AgAlTe2 (I-42d) (at 2 GPa) was studied in HSE06, where its average volume per atom equals 29.6 Å^3/atom. As measured, AgAlTe2 (I-42d) at ambient pressure has a volume of 29.31 Å³/atom (diffraction).

CsI (P63/mmc) was studied in PBEsol, where its average volume per atom equals 55.8 Å^3/atom. In experiments on CsI (Pm-3m), the volume is 47.62 Å³/atom (diffraction).

Si3GeN4O2 (P1) was studied in r²SCAN, where its εs equals 6.2.

zinc-blende SiGe was studied in PET-OMAD-S (machine-learned potential) (remark: without LO-TO splitting), where its highest optical phonon frequency at Γ equals 403 cm⁻¹. As measured, Si0.5Ge0.5 (diamond-type random alloy, Fd-3m) has a highest zone-centre phonon of 490 cm⁻¹ (film, 300 K, Raman scattering).